Computed values

| formula | space group | case | functional | remark | top zone-centre optical mode [cm-1] | measured |
|---|---|---|---|---|---|---|
| PtTeBr2 | P21/m | on the lattice of PtTeCl2 | r2SCAN+rVV10 | without LO-TO splitting | 228 | - |
| tetragonal Cs2SbO3F | I4mm | - | SevenNet-0 (machine-learned potential) | without LO-TO splitting | 660 | - |
| orthorhombic WBi2O6 | Aea2 | - | r²SCAN | without LO-TO splitting | 990 | WBi2O6 (orthorhombic Aurivillius, Pca21): highest zone-centre phonon = 816 cm⁻¹ (powder, 300 K, Raman) |
| trigonal LaCsTe2O8 | P-3m1 | - | r²SCAN | without LO-TO splitting | 874 | - |
| Mg2V3O8 | P63mc | on the lattice of Mg2Mo3O8 | r²SCAN | doubtful: the cells may differ in a second way, such as a distortion that only some of them made, so their differences needn't come from the stated change; without LO-TO splitting | 723 | - |
| tetragonal ordered In0.6Ga0.4As | I-4m2 | - | GGA-PBEsol | without LO-TO splitting | 251 | In0.6Ga0.4As (alloy, F-43m): highest zone-centre phonon = 255 cm⁻¹ (far-infrared reflectivity) |
| Sc3As2S | Immm | -1% biaxial strain in the (100) plane | PET-MAD-S 1.6 (machine-learned potential) | without LO-TO splitting | 280 | - |
| monoclinic Hg2Cu4SiGeS8 | Pm | - | CHGNet 0.3.0 (machine-learned potential) | without LO-TO splitting | 355 | - |
| In2GaAlP3Sb | Cm | +2% biaxial strain in the (001) plane | GGA-PBEsol | without LO-TO splitting | 371 | - |
| tetragonal Hg2CdMgTe4 | P-42m | - | PET-OMAD-S+D3(BJ) (machine-learned potential) | without LO-TO splitting | 257 | - |
| rhombohedral CaSrPBr | R3m | - | GGA-PBEsol | without LO-TO splitting | 252 | - |
| tetragonal In2CuPSe2 | I-4m2 | pressure: 4 GPa | r²SCAN | without LO-TO splitting | 336 | - |